Simulation summary

crystal & space group & system & method & remark & theoretical band gap [eV] & experimental value \\
\hline
Co4 Cu3 & No. 139 & uniaxial strain ∥ [100]: -3% & r2SCAN & - & 0.0 & - \\
Mg7 Mn1 O8 & No. 123 & uniaxial strain ∥ [110]: +1% & PBEsol+U & - & 1.1 & - \\
I1 Sb1 Se1 & No. 62 & - & HSE06@PBE & - & 2.0 & band gap = 1.66 eV (indirect) \\
Si1 Ti1 & No. 65 & - & HSE06 & - & 0.0 & Si1 Ti1 (Pnma): band gap = 0 eV (metallic, no gap) \\
Cd12 Mo1 & No. 204 & - & AM05 & - & 0.0 & - \\
Al1 As8 Ga4 In3 & No. 6 & +2% biaxial strain parallel to (010), zero out-of-plane strain & r2SCAN & doubtful: the gap is so narrow that the bands may be crossed or inverted & 0.0 & - \\
alpha-PbO$_{2}$ & - & ε = +1.6% along [001], all other strain components zero & PBEsol & - & 0.0 & unstrained PbO2 (β, P42/mnm): optical gap = 1.7 eV \\
NbS & P-6m2 & +1.5% biaxial strain in the (0001) plane & HSE06 & - & 0.0 & - \\
N5 Sc4 Zr1 & No. 87 & cell parameters taken from Y$_{4}$ZrN$_{5}$ & HSE06 & - & 0.0 & - \\
P1 S1 U1 & No. 129 & - & r2SCAN & - & 0.0 & band gap = 0 eV (metallic, no gap) \\
Al3 Ge1 Ir1 Sn1 Y3 & No. 174 & ε = +1.5% along [11-20], all other strain components zero & HSE06 & - & 0.0 & - \\
Ag2 Cu1 In2 & No. 12 & - & r2SCAN & - & 0.0 & - \\
Au2 Co7 & No. 162 & - & HSE12s & - & 0.0 & - \\
beta-PbO & Pbcm & - & rev-vdW-DF2 & - & 2.0 & band gap = 2.7 eV (at an unstated temperature) \\
Ag1 Li1 Na1 Ta1 Te4 & No. 16 & - & PBEsol & - & 1.4 & - \\
C7H4Br2Se & P21/m & - & HSE06+D3(BJ) & - & 1.7 & - \\
Ag1 Au2 Sn4 & No. 166 & - & HSE12s & - & 0.0 & - \\
Ag3 Ga2 & No. 164 & - & PBEsol & - & 0.0 & - \\
C3H9Br2IS & C2/c & - & AM05 & - & 2.4 & - \\
BiInO3 & Pcca & - & r2SCAN & - & 1.8 & - \\
Cr1 O10 Si4 Zn1 & No. 130 & - & HISS & - & 5.4 & - \\
MgGeO3 & P21/m & +3% uniaxial strain along [010], other dimensions held & SCAN0 & - & 5.9 & unstrained MgGeO3 (Pbca): optical gap = 5.68 eV (polycrystal, 295 K, diffuse reflectance) \\
WMo5N3 & P3m1 & - & mBEEF & - & 0.0 & - \\
In1 Pd7 & No. 139 & uniaxial strain ∥ [001]: -3% & PBEsol & - & 0.0 & - \\
Mg2CoZn3 & R-3m & +2.4% shear strain between [11-20] and [1-100] & HSE06 & - & 0.0 & - \\
Co1 Sn4 & No. 125 & +0.5% equibiaxial strain in (001) & PBEsol+DMFT & - & 0.0 & - \\
As2 Cd1 S4 & No. 166 & - & HSE06+D3 & - & 1.3 & - \\
Al4 In1 P1 Sb4 & No. 82 & under an applied pressure of 1 GPa & evGW0@r²SCAN & - & 1.8 & - \\
Ca2PtAu & Amm2 & +2.4% uniaxial strain along [100], other dimensions held & r2SCAN & - & 0.0 & - \\
α-Al$_{4}$SiC$_{4}$ & - & -3% biaxial strain parallel to (0001), zero out-of-plane strain & LDA & - & 1.0 & unstrained Al4SiC4 (hexagonal, P63mc): band gap = 2.4 eV (single crystal, UV-Vis-NIR transmittance) \\
Mo2 S2 Te4 W1 & No. 156 & uniaxial strain ∥ [11-20]: +1% & PBEsol+DMFT & - & 0.0 & - \\
Rh1 Ti1 V1 & No. 13 & under an applied pressure of 20 GPa & HSE06 & - & 0.0 & - \\